Formula; Space group; System; Functional; Average volume per atom [Å³ per atom]; measured
L12 Mg3Sn; -; -; PBEsol; 22.0; -
tetragonal ZnO; #136; -; MACE-MPA-0 (machine-learned potential); 13.0; ZnO (P63mc): volume = 11.90 Å³/atom (298 K, diffraction)
Ge2Si; P3m1; -; PET-OMat-S (machine-learned potential); 22.6; -
monoclinic ordered Sn0.25Si0.75O2; #12; biaxially strained by -0.5% in the (100) plane; PBE; 9.0; -
PbTi2SnO6; P4/mmm; at 6 GPa; PBE; 12.0; -
tetragonal Cs2PbSnBr6; #83; 4 GPa; LDA; 32.3; -
cubic perovskite SrFeO3; -; -; PBE; 11.4; -
wurtzite BAs; #186; -; PET-MAD-S 1.6 (machine-learned potential); 13.7; BAs (F-43m): volume = 13.63 Å³/atom (diffraction)